{"formula": "RhCu2", "sg": "P-3m1, #164", "xc": "r²SCAN", "ΔHf [eV per atom]": 0.0}
{"formula": "KFeO2", "sg": "P212121, #19", "xc": "PBE+U", "ΔHf [eV per atom]": -1.8, "measured": "KFeO2 (Pbca): formation enthalpy = -691 kJ/mol (298 K, thermochemical tables)"}
{"formula": "CoB", "sg": "Pnma, #62", "xc": "PBE", "ΔHf [eV per atom]": -0.4}
{"formula": "SrMnSb2", "sg": "P4/nmm, #129", "xc": "r²SCAN", "ΔHf [eV per atom]": -0.8}
{"formula": "ZrPtP", "sg": "P63/mmc, #194", "xc": "r²SCAN", "ΔHf [eV per atom]": -1.2}
{"formula": "CsCuHg2S3", "sg": "P42/mmc, #131", "xc": "r²SCAN", "ΔHf [eV per atom]": -0.5}
{"formula": "La2HfO4Cl2", "sg": "I4/mmm, #139", "xc": "HSE06", "ΔHf [eV per atom]": -3.3}
{"formula": "CdZn2CrTe4", "sg": "I222, #23", "xc": "r2SCAN+rVV10", "ΔHf [eV per atom]": -0.4}
{"formula": "Hg2GeTe4", "sg": "I-42m", "xc": "r2SCAN+rVV10", "ΔHf [eV per atom]": -0.1}
{"formula": "MoCl3", "sg": "Pm-3m", "xc": "r2SCAN+U+rVV10", "ΔHf [eV per atom]": -1.0, "measured": "MoCl3 (phase not stated): formation enthalpy = -392.9 kJ/mol (298 K)"}
{"formula": "Tl2SeO3", "sg": "C2/m, #12", "xc": "r2SCAN+rVV10", "ΔHf [eV per atom]": -0.9}
{"formula": "Ra2P2S6", "sg": "P21/c, #14", "xc": "r2SCAN+rVV10", "ΔHf [eV per atom]": -1.4}
{"formula": "YbCN2", "sg": "R-3m, #166", "xc": "r2SCAN+rVV10", "ΔHf [eV per atom]": -1.0}
{"formula": "Ti3ZnC", "sg": "Pm-3m, #221", "xc": "r²SCAN", "ΔHf [eV per atom]": -0.6}
{"formula": "Li2CaMgF6", "sg": "R3, #146", "xc": "r2SCAN0", "ΔHf [eV per atom]": -3.7}
{"formula": "ZnBe2Se3", "sg": "Cmc21, #36", "xc": "r2SCAN+rVV10", "ΔHf [eV per atom]": -0.9}
{"formula": "NaTeF5", "sg": "Pnma, #62", "xc": "r²SCAN", "ΔHf [eV per atom]": -2.5}
{"formula": "Cs2CuInCl6", "sg": "Imm2, #44", "xc": "r2SCAN+rVV10", "ΔHf [eV per atom]": -1.7}
{"formula": "Na4MgO3", "sg": "P-1, #2", "xc": "r²SCAN", "ΔHf [eV per atom]": -1.7}
{"formula": "Cs2GeI2Cl4", "sg": "I4/mmm, #139", "xc": "r2SCAN+rVV10", "ΔHf [eV per atom]": -1.5}
{"formula": "V3Mo2GaC4", "sg": "P-6m2", "case": "no spin", "xc": "r²SCAN", "ΔHf [eV per atom]": -0.3}
{"formula": "BeInAlTe4", "sg": "I-4, #82", "xc": "r²SCAN", "ΔHf [eV per atom]": -0.5}
{"formula": "NaSi2O4(OH)", "sg": "Pc, #7", "xc": "r²SCAN", "ΔHf [eV per atom]": -2.5}
{"formula": "GeSO4", "sg": "Pnma, #62", "xc": "r2SCANh", "ΔHf [eV per atom]": -1.3}
{"formula": "Mg4S9", "sg": "P1, #1", "xc": "r²SCAN", "ΔHf [eV per atom]": -0.9}
{"formula": "CaMg2", "sg": "Fd-3m", "xc": "r²SCAN", "ΔHf [eV per atom]": -0.1, "measured": "CaMg2 (P63/mmc): formation enthalpy = -40.18 kJ/mol (calorimetry)"}
{"formula": "Na5NpO6", "sg": "C2/m", "xc": "PBE", "ΔHf [eV per atom]": -2.1}
{"formula": "Pa3O5Cl5", "sg": "Amm2", "xc": "r2SCAN+rVV10", "ΔHf [eV per atom]": -3.0}
{"formula": "Pb(OH)3", "sg": "R3", "xc": "r2SCAN+rVV10", "ΔHf [eV per atom]": -1.1}
{"formula": "Ba4As3", "sg": "I-43d, #220", "xc": "HSEsol", "ΔHf [eV per atom]": -1.2}
{"formula": "CeSn4As5", "sg": "R-3m, #166", "xc": "r²SCAN", "ΔHf [eV per atom]": -0.4}
{"formula": "In2BiPo2", "sg": "P-3m1, #164", "xc": "r2SCAN+rVV10", "ΔHf [eV per atom]": -0.2}